Computed values

tetragonal BaMn₂Bi₂ in I4/mmm | optB88-vdW | largest local magnetic moment (spin contribution) 3.720 Bohr magnetons [experiment: ordered moment = 3.83 μB (for Mn, at 4 K, by neutron diffraction, on a single crystal)]
rhombohedral Li₂OsCl₆ in R-3 | r2SCAN+D3(BJ)+SOC | largest local magnetic moment (spin contribution) 1.409 Bohr magnetons | maximum absolute m_orb over all atomic sites 0.462 Bohr magnetons
cubic NiAl₇ in Fm-3m, using the TiAl₇ cell parameters | vdW-DF-C09 | largest local magnetic moment (spin contribution) 0.000 Bohr magnetons
rhombohedral KGdTe₂ in R-3m, +1.6% [0001] uniaxial strain, lateral dimensions fixed | r2SCAN meta-GGA | largest local magnetic moment (spin contribution) 7.059 Bohr magnetons | E_strain 1.286 meV/atom | axial stress under uniaxial loading (tensile positive) 0.701 GPa
orthorhombic Ag₂FePbS₄ in Fmm2 | HSE06 hybrid DFT | largest local magnetic moment (spin contribution) 3.570 Bohr magnetons
AgMnInSe3 in P1 | MVS | largest local magnetic moment (spin contribution) 4.337 Bohr magnetons
Mg6LaTi in P4/mmm | r2SCAN meta-GGA (remark: not the ground state; doubtful: two programs disagree under PBEsol) | largest local magnetic moment (spin contribution) 1.605 Bohr magnetons
orthorhombic CrSnO₄ in Cmmm | DFT (PBEsol) | largest local magnetic moment (spin contribution) 1.818 Bohr magnetons